We ran PBEsol on AgLi3H8N4 (space group I-4) (+1.5% biaxial strain in the (001) plane) and found that its perpendicular strain ε⊥ along the (001) normal is -0.885 %.
When ZrCo3B2 (space group P6/mmm) is calculated with LDA, the average DOS within approximately ±0.2 eV of the Fermi level is 0.519 states/eV per atom.
We ran vdW-DF-cx on In3Li5O4 (space group P2) (remark: doubtful: it includes the strain energy of another functional's geometry) and found that its E_f is -1.34 eV atom⁻¹.
When Co3NiSi8 (space group Cmmm) (at 5 GPa) is calculated with GFN1-xTB (tight binding), the average volume per atom is 13.5 Å³/atom.
When K2OsCl5Br (space group I4mm) ((001) in-plane biaxial strain of +3%, no out-of-plane cell relaxation) is calculated with PBE, the average distance from each atom to its closest neighbor is 2.653 Å, the distance from chlorine to the closest atom in its first coordination shell is 2.354 Å and the first-shell Cl bond distance (max.) is 2.360 Å.
We ran PBEsol on InGaNAs (space group Pm) (+1% uniaxial strain along [010], other dimensions held) and found that its average distance from each atom to its closest neighbor is 2.149 Å, its distance from gallium to the closest atom in its first coordination shell is 1.983 Å and its first-shell Ga bond distance (max.) is 2.150 Å.
We ran PBE+D3(BJ) on Si2GeO6 (space group C222) ((010) biaxial strain, ε = +2%) and found that its average volume per atom is 14.8 Å³/atom.
When ScCd4 (space group I4/m) is calculated with MACE-MPA-0 (machine-learned potential), the E_f is -0.11 eV atom⁻¹.
We ran MACE-MPA-0 (machine-learned potential) on PbSn4S5 (space group I4/mmm) and found that its average volume per atom is 25.5 Å³/atom.
When HfZrTiN3 (space group C2/m) is calculated with PBE (remark: doubtful: it includes the strain energy of another functional's geometry), the E_f is -1.69 eV atom⁻¹.
When Sn6Ge3Si (space group R3m) ((0001) biaxial strain, ε = -0.8%) is calculated with GFN1-xTB (tight binding), the average volume per atom is 29.2 Å³/atom.
We ran r²SCAN on α-LiH2N ((110) biaxial strain, ε = -4.5%) and found that its lattice constant c is 9.810 Å, its density ρ is 1.298 g/cm3, its average distance from each atom to its closest neighbor is 1.273 Å, its distance from hydrogen to the closest atom in its first coordination shell is 1.016 Å, its first-shell H bond distance (max.) is 1.020 Å and its perpendicular strain ε⊥ along the (110) normal is 3.005 %. As measured, unstrained LiH2N (I-4) has a density of 1.178 g/cm³ (290.65 K). As measured, unstrained LiH2N (tetragonal, I-4) has a = 5.034, c = 10.256 Å.
We ran PBE+U on RbNiSO4 (space group P2_1) and found that its magnetic moment is 0.14 μB per atom.
When tetragonal PbTiO3 (space group P4mm) is calculated with LDA (remark: doubtful: it relaxed to a cell whose proportions differ from the given one's by over 8%), the average volume per atom is 12.1 Å³/atom. Experimentally, PbTiO3 (P4mm) has a volume of 12.62 Å³/atom (298 K, diffraction).
We ran MACE-MPA-0 (machine-learned potential) on Li2MgPb (space group P6_3/mmc) and found that its shear modulus (VRH average) is 18.29 GPa, its Hill-averaged Young's modulus is 45.27 GPa, its elastic stiffness c11 is 64.78 GPa, its elastic stiffness c12 is 26.72 GPa, its elastic stiffness c13 is 5.16 GPa and its elastic stiffness c33 is 59.40 GPa.
When YScInN3 (space group P3m1) (-3% uniaxial strain along [0001]) is calculated with PBEsol (remark: without LO-TO splitting), the top zone-centre optical mode is 593 cm-1.
When Mg4SnSiO8 (space group F-43m) is calculated with LDA, the shear modulus (VRH average) is 82.83 GPa, the Hill-averaged Young's modulus is 212.9 GPa, the elastic stiffness c11 is 255.0 GPa, the elastic stiffness c12 is 120.2 GPa and the elastic stiffness c44 is 95.09 GPa.
When antiperovskite MgCNi3 ((001) biaxial strain, ε = -1.6%) is calculated with PBEsol, the calculated E_gap is 0.00 eV. As measured, unstrained MgCNi3 (perovskite, Pm-3m) has a band gap of 0 eV (a metal, no gap).
We ran PBE on GeScSbTe4 (space group I-4m2) and found that its lattice parameter along the a axis is 6.025 Å, its lattice constant c is 12.02 Å, its density ρ is 5.704 g/cm3, its average distance from each atom to its closest neighbor is 2.960 Å, its distance from tellurium to the closest atom in its first coordination shell is 2.940 Å and its first-shell Te bond distance (max.) is 3.049 Å.
When Cd2SeTe (space group P-4m2) is calculated with PBEsol, the average volume per atom is 31.1 Å³/atom.
We ran PET-OMat-S (machine-learned potential) on MoWN2 (space group P-6m2) ((0001) in-plane biaxial strain of +2%, no out-of-plane cell relaxation) and found that its elastic strain energy is 18.58 meV/atom and its mean in-plane stress (negative in compression) is 13.66 GPa.
We ran PBE on Pb2ScTaO6 (space group P4/mmm) (under an applied pressure of 2 GPa) and found that its calculated E_gap is 2.06 eV.
We ran LDA on Hf3In2Ga3 (space group P-6m2) and found that its average volume per atom is 19.2 Å³/atom.
We ran PBEsol on CdMgSe2 (space group P-6m2) and found that its calculated E_gap is 0.00 eV.